1. Cd$_{4}$S$_{3}$Se (P3m1): GGA-PBEsol cell parameter a 4.176 Å, lattice constant c 13.61 Å
2. strontium monosilicide (Cmcm): LDA cell parameter a 4.703 Å, lattice constant b 11.15 Å, lattice constant c 3.968 Å, volumetric mass density 3.694 g/cm^3, mean nearest-neighbour distance 2.820 Å, minimum interatomic distance 2.448 Å [observed: a = 4.826, b = 11.337, c = 4.052 Å (on the paper's own axes), density = 3.49 g/cm³ (X-ray)]